Calculated properties

| formula | symmetry | case | method | remark | result | expt. |
|---|---|---|---|---|---|---|
| 2H-MoTe2 | P63/mmc | -2% biaxial strain in the (0001) plane | PBEsol+DMFT | - | maximum PM-phase persistent d-shell moment 0.000 μB; maximum equal-time d-shell moment 1.776 μB | - |
| LaTeO₃F | P-1, no. 2 | - | DFT (PBEsol) | without LO-TO splitting | maximum zone-center phonon frequency (no LO-TO splitting) 760 cm^-1 | - |
| hexagonal InFeO₃ | P6₃/mmc, no. 194 | at 3 GPa | LDA (VWN) | not the ground state | N(E) within ~0.2 eV of EF 0.778 states/eV per atom; spin polarization around the Fermi energy -59.38 %; max. atomic spin moment ms 2.395 μB | - |
| iridium triantimonide (IrSb₃) | Im-3, no. 204 | -0.8% biaxial strain in the (111) plane | sX-LDA | doubtful: the gap is so narrow that the bands may be crossed or inverted | calculated band-gap energy 0.02 eV | - |
| Ta2NbC3 | Amm2 | - | r2SCAN meta-GGA | - | calculated band-gap energy 0.00 eV | - |
| Cd₃ZnSeTe₃ | R3m, no. 160 | -2.25% biaxial strain in the (10-10) plane, other dimensions held | HSE06 hybrid DFT | without LO-TO splitting | maximum zone-center phonon frequency (no LO-TO splitting) 224 cm^-1 | - |
| K₄Be₄AsP₃ | Imm2, no. 44 | - | r2SCAN meta-GGA | without LO-TO splitting | maximum zone-center phonon frequency (no LO-TO splitting) 619 cm^-1 | - |
| magnesium tin selenide (Mg₃SnSe₄) | Cmmm, no. 65 | - | HSE06 hybrid DFT | - | calculated Eg^dir 2.078 eV | - |
| scandium indium aluminum nitride (Sc₃In₂Al₂N₇) | R-3m, no. 166 | - | PET-OMat-S (machine-learned potential) | - | G_VRH 125.6 GPa; VRH-averaged elastic modulus E 309.3 GPa; elastic tensor component C11 375.3 GPa; elastic tensor component C12 121.0 GPa; elastic tensor component C13 77.47 GPa; elastic tensor component C33 423.3 GPa | - |
| alpha-cristobalite SiO2 | P41212 | +1% biaxial strain in the (100) plane | PET-OMat-S (machine-learned potential) | - | volume 15.6 Å3/atom | unstrained SiO2 (P41212): volume 14.27 Å³/atom (diffraction) |
| YScIn2N4 | R3m | - | DFT (PBEsol) | - | elastic tensor component C13 96.61 GPa; elastic tensor component C33 342.7 GPa; elastic tensor component C44 93.81 GPa; Poisson's ratio νH in the Hill approximation 0.254; longitudinal acoustic velocity (polycrystalline average) 6.872 km/s; polycrystalline shear wave velocity 3.945 km/s | - |
| Na₂H₂ClF₃ | Pm, no. 6 | +3% biaxial strain in the (001) plane | MACE-MPA-0 (machine-learned potential) | without LO-TO splitting | maximum zone-center phonon frequency (no LO-TO splitting) 1649 cm^-1 | - |
| TaNb₃CN | Imm2, no. 44 | - | r2SCAN meta-GGA | doubtful | room-temperature resistivity 149.3 micro-ohm cm | - |
| Ca₃Mg₃Ge₂O₂ | Fmm2, no. 42 | - | MACE-MPA-0 (machine-learned potential) | - | formation energy per atom -1.38 eV atom⁻¹ | - |
| HfZrS₂Se₂ | Cm, no. 8 | - | rVV10 | - | lowest zone-centre optic mode frequency (negative when imaginary) 56.65 cm^-1 | - |
| bismuth oxysulphide (Bi₂O₂S) | P-3m1, no. 164 | -1% biaxial strain in the (0001) plane | r2SCAN meta-GGA | - | lowest zone-centre optic mode frequency (negative when imaginary) 68.69 cm^-1 | - |
| Sr2GeSe4 | Ama2 | - | DFT (PBEsol) | - | volume 28.2 Å3/atom | volume 28.70 Å³/atom (diffraction) |
| LiZrPtGa | F-43m | +4.5% biaxial strain in the (001) plane, other dimensions held | DFT (PBEsol) | - | static εr 29.7 | - |
| strontium calcium cadmium telluride (SrCa₄CdTe₆) | C2/m, no. 12 | - | PET-OMAD-S (machine-learned potential) | - | lowest zone-centre optic mode frequency (negative when imaginary) 51.80 cm^-1 | - |
| Sc₂SbTe | P4/mmm, no. 123 | - | OFR2 | - | volume 24.7 Å3/atom | - |
| magnesium lead selenide (Mg₃PbSe₄) | Pmmm, no. 47 | - | DFT (PBEsol) | - | formation energy per atom -1.02 eV atom⁻¹ | - |
| hcp metallic rhodium | P6₃/mmc, no. 194 | - | HSE06 hybrid DFT | doubtful | average band velocity magnitude at EF 4.741 10⁵ m/s | - |
| digallium pentatelluride (Ga₂Te₅) | I4/m, no. 87 | +2.4% biaxial strain in the (001) plane | HSE06 hybrid DFT | - | calculated band-gap energy 1.74 eV | Ga2Te5 (I4/m): smallest direct gap 1.36 eV (film, optical absorption corrected for scattering) |
| Nb₂Ta intermetallic | C2/m, no. 12 | - | DFT (PBEsol) | doubtful: it relaxed to a cell whose proportions differ from the given one's by over 8% | volume 17.6 Å3/atom | - |